We ran r2SCAN+rVV10 on Y₆Bi₅Te (yttrium bismuth telluride) (C2/m) and found that its modulus of elasticity in shear is 38.4 GPa, its modulus of elasticity is 95.4 GPa, its Poisson's ratio is 0.24, its D_calc is 7.67 g/cm³, its bulk modulus of elasticity is 61.7 GPa and its universal anisotropy is 1.1.
When the Sc-Ag-In compound Sc₈Ag₂In (C2/m) is calculated with DFT-r2SCAN, the formation energy from the elements is -0.19 eV per atom.
When LaP₃O₉ (Cc) is calculated with DFT-r2SCAN, the minimum phosphorus–oxygen bond distance d_min is 1.48 Å and the minimum lanthanum–oxygen bond distance d_min is 2.39 Å.
When Ra₂CuV₂F₁₂ (radium copper vanadium fluoride) (P1) is calculated with r2SCAN+U, the hull distance is 0.0 meV/atom, the D_calc is 5.83 g/cm³ and the energy of formation including the spin-orbit interaction is -3.346 eV per atom.
In the lab, C4H6O3S2 (P21/c) shows a volume of 11.58 Å³/atom (150 K, diffraction). We ran r2SCAN+rVV10 on C₄H₆O₃S₂ (P2₁/c) and found that its average volume per atom is 11.0 Å³/atom.
We ran r2SCAN+rVV10 on LaYRu (I4mm) and found that its number of 5d electrons per lanthanum atom in filled states is 2.3, its barycentre of the filled part of the La 5d band referenced to the Fermi energy is -1.78 eV, its number of 4f electrons per lanthanum atom in filled states is 0.2, its barycentre of the filled part of the La 4f band referenced to the Fermi energy is -1.51 eV, its number of 4d electrons per yttrium atom in filled states is 1.9 and its barycentre of the filled part of the Y 4d band referenced to the Fermi energy is -1.78 eV.
When Y₃RhPt₂AlSn₂ (Amm2) is calculated with DFT-r2SCAN, the L* (CIELAB colour) is 75, the redness (a*) is 0.00, the CIELAB yellow-blue coordinate b* is 0.00 and the C*_ab is 0.00.
When the La-Co-Rh compound La₄Co₂Rh (I4̄2d) is calculated with DFT-r2SCAN, the bare Drude plasma energy is 1.90 eV, the lowest plasmon excitation energy is 10.48 eV, the localized surface plasmon resonance quality factor −ε_1/ε_2 at 633 nm is 0.22, the solar absorptivity of the opaque material is 38 %, the visible light transmission (VLT) through a 10 nm film is 18 % and the hyperbolic bandwidth is 0.00 eV.